Computed values

AM05 gives Mn3W3Si2 [R32] a theoretical band-gap energy of 0.0 eV.

PBEsol predicts that SnSi5 [I-4m2] (uniaxial strain ε = +2.4% along [110]) (remark: doubtful: the gap is so narrow that the bands may be crossed or inverted) has a theoretical band-gap energy of 0.0 eV.

r2SCAN predicts that Li2TlGaS4 [I-4] has a theoretical lowest direct band-gap energy E_dir of 2.204 eV.

PBEsol gives LaYIrPd [F-43m] a stiffness matrix element C44 of 27.28 GPa, an orientationally averaged unscreened plasma frequency of 5.012 eV, a ρ × λ (directional average) of 11.89 10⁻¹⁶ Ω m², a νH of 0.375, an aggregate compressional wave velocity VP of 3.779 km/s and a polycrystalline transverse sound velocity of 1.690 km/s.

r2SCAN gives Fr2NaGaCl5F [I4mm] a static dielectric constant of 9.

PET-MAD-S 1.6 (machine-learned potential) predicts that thallium(I) hexafluorophosphate [R-3m] has a lowest optical phonon frequency at Γ (imaginary shown as negative) of -51.01 cm⁻¹.

r2SCAN predicts that Heusler TiCo2Ga (+4.5% biaxial strain parallel to (001), zero out-of-plane strain) (remark: doubtful) has a lowest optical phonon frequency at Γ (imaginary shown as negative) of 180.9 cm⁻¹.

r2SCAN gives ordered Sn0.9Si0.1 [R3m] a theoretical density of 5.402 g cm⁻³, a mean nearest-neighbour distance of 2.767 Å, a unit-cell parameter a of 4.569 Å, a unit cell dimension c of 55.93 Å and a ⟨d⟩ from the Sn site to its 4 NNs of 2.809 Å.

r2SCAN gives SrNiSeO6 [P312] a theoretical lowest direct band-gap energy E_dir of 1.649 eV.

PET-MAD-S 1.6 (machine-learned potential) gives Re3Si4 [I4/mmm] (at 4 GPa) a lowest optical phonon frequency at Γ (imaginary shown as negative) of 83.28 cm⁻¹.

mBEEF predicts that Ni2As2O7 [C2/m] (at 15 GPa) has a magnetization M of 0.4 Bohr magnetons per atom.

PET-OMat-S (machine-learned potential) gives Cu4MnSe4 [I-42m] a ΔEf of -0.2 eV/atom.

PBEsol predicts that monoclinic magnesium tungsten oxide (-1% biaxial strain parallel to (001)) (remark: without LO-TO splitting) has a highest optical phonon frequency at Γ of 911 cm⁻¹. When unstrained MgWO4 (wolframite, P2/c) is measured, the highest zone-centre phonon is 916.8 cm⁻¹ (single crystal, Raman scattering).

N12 predicts that CaScCu2Ga2 [P-3m1] has a ΔEf of -0.4 eV/atom.

r2SCAN predicts that BGa3Al4N8 [P3m1] has a theoretical density of 4.451 g cm⁻³, a mean nearest-neighbour distance of 1.838 Å, a unit-cell parameter a of 3.085 Å, a unit cell dimension c of 19.92 Å and a ⟨d⟩ from the B site to its 4 NNs of 1.767 Å.

r2SCAN predicts that HfAlSi [P-62m] has a theoretical density of 7.893 g cm⁻³, a mean nearest-neighbour distance of 2.577 Å, a unit-cell parameter a of 6.745 Å, a unit cell dimension c of 3.741 Å and a ⟨d⟩ from the Hf site to its 11 NNs of 2.890 Å.

WC gives Ag3TaSSe3 [R3m] a theoretical lowest direct band-gap energy E_dir of 2.133 eV.

PET-OMat-S (machine-learned potential) predicts that FeSnSi [I4/mmm] has a Hill shear modulus of 63.44 GPa, a Young's modulus (Voigt–Reuss–Hill average) of 158.2 GPa, a frequency of the highest optical mode at Γ in the computed cell of 395.7 cm⁻¹, a mixing energy relative to FeSi2 and FeSn2 in the P4/mmm structure of 65.67 meV atom⁻¹, a νH of 0.247 and an aggregate compressional wave velocity VP of 5.159 km/s.

PBEsol+D3 predicts that BiAlF6 [R-3] (at 8 gigapascals) has an atomic volume of 11 Å3/atom.

AM05 gives TaCu3Zn2 [P4/mmm] a theoretical band-gap energy of 0.0 eV.

OFR2 gives Li2ZnSiSe4 [I-4] an atomic volume of 22 Å3/atom.

r2SCAN gives lithium zinc orthophosphate [I-4] an electron effective mass of 0.54 m0.

HSE06 predicts that CdO [Fm-3m] (remark: without LO-TO splitting) has a highest optical phonon frequency at Γ of 249 cm⁻¹. When CdO (Fm-3m) is measured, the highest zone-centre phonon is 262 cm⁻¹ (rocksalt, infrared measurements).

PBEsol predicts that ordered CsPbI1.5ClBr0.5 [Amm2] (remark: doubtful: two programs disagree under PBEsol) has a long-wavelength index of refraction (isotropic average) of 2.265.